Simulation summary

As measured, Fe5Gd3O12 (Ia-3d) has a volume of 12.12 Å³/atom (diffraction). Calculations on Fe5Gd3O12 in Ia-3d with PBEsol (remark: doubtful: the run may have ended in a false, metastable or unconverged electronic or spin state) yield a volume of 11.4 Å³/atom.
Calculations on ordered Mg0.8Zn0.2Se0.2Te0.8 in I-4m2 with AM05 yield a volume of 31.3 Å³/atom.
Calculations on ordered MgSe0.8Te0.2 in I4/m with LDA yield a volume of 21.1 Å³/atom.
With LAK, we obtain for Al2Cu5 in I4/mmm (at 2.5 GPa) a volume of 12.5 Å³/atom.
With PBEsol, we obtain for Bi2SnBa in Cmcm a volume of 33.6 Å³/atom.
With r2SCAN, we obtain for In5Co4Fe in P4/mmm a volume of 15.5 Å³/atom.
As measured, WC (P-6m2) has a volume of 10.32 Å³/atom (diffraction). Calculations on WC in P63/mmc with LDA yield a volume of 10.2 Å³/atom.
Calculations on HfV2C2 in R-3m with r2SCAN yield a volume of 11.6 Å³/atom.
Calculations on NbAu5 in Cmmm with MS0 yield a volume of 17.0 Å³/atom.
Calculations on Sn2Cd3Se2Te3 in C2/m (-1.5% (001) biaxial strain) with r2SCAN yield a volume of 27.5 Å³/atom.
With HSE06, we obtain for ordered Sr0.25Ca0.75O in Pm-3m a volume of 14.8 Å³/atom.
Calculations on Sn2Si4C5Ge in Pmm2 with HSE06 yield a volume of 13.4 Å³/atom.
Calculations on La2Ir3CuGa4 in P-4m2 (+1% biaxial strain in the (110) plane) with HSEsol yield a volume of 18.5 Å³/atom.
With SOGGA, we obtain for ZnIr2Fe in P4/mmm (remark: not the ground state) a volume of 12.9 Å³/atom.
With optB88-vdW, we obtain for CaBaTi2O6 in P4mm a volume of 12.4 Å³/atom.
Experiment gives Co (Fm-3m) a volume of 11.17 Å³/atom (diffraction). With r2SCAN, we obtain for Co in Cmcm (without spin polarization) a volume of 10.0 Å³/atom.
Calculations on MgZn3SSe3 in P3m1 with PET-OMat-S (machine-learned potential) yield a volume of 23.6 Å³/atom.
With PET-OMat-S (machine-learned potential), we obtain for lacunar spinel GaTi4S8 a volume of 19.4 Å³/atom.
With PBEsol, we obtain for RhSrO6Br in P312 a volume of 13.4 Å³/atom.
Calculations on AuLiF2 in R-3m with mBEEF yield a volume of 11.9 Å³/atom.
With MS-PBEl, we obtain for RaP2O6 in P-31m a volume of 12.4 Å³/atom.
Calculations on MnFeHfGa2 in I-4m2 with LDA yield a volume of 14.2 Å³/atom.
As measured, SnZn2La5 (I4/mcm) has a volume of 31.06 Å³/atom (293 K, diffraction). Calculations on SnZn2La5 in I4/mcm with PET-OMat-S (machine-learned potential) yield a volume of 30.8 Å³/atom.
Calculations on HfAg2S2Se in C2/m (uniaxial [010] strain of -1%) with PET-OMat-S (machine-learned potential) yield a volume of 23.6 Å³/atom.
With PBEsol, we obtain for InIrF6 in R-3m (remark: doubtful) a volume of 19.6 Å³/atom.
Calculations on FeMn5Co6 in C2/m with MEAM (force field) yield a volume of 11.5 Å³/atom.
With PBEsol, we obtain for Al5Ru2Ti in Cm a volume of 14.8 Å³/atom.
With r2SCAN+rVV10, we obtain for SnSb2O6 in C2/c a volume of 12.6 Å³/atom.
Calculations on AlIn5P4Sb2 in P3m1 with PET-OMAD-S (machine-learned potential) yield a volume of 27.3 Å³/atom.
With PBEsol, we obtain for InSe in P41212 a volume of 35.7 Å³/atom.
Calculations on ordered Hf2.5Ti0.5Rh4In in P2/m (+1.2% (100) biaxial strain) with r2SCAN yield a volume of 17.1 Å³/atom.
With PET-OMat-S (machine-learned potential), we obtain for Pt2YGe2 in I4/mmm a volume of 18.9 Å³/atom.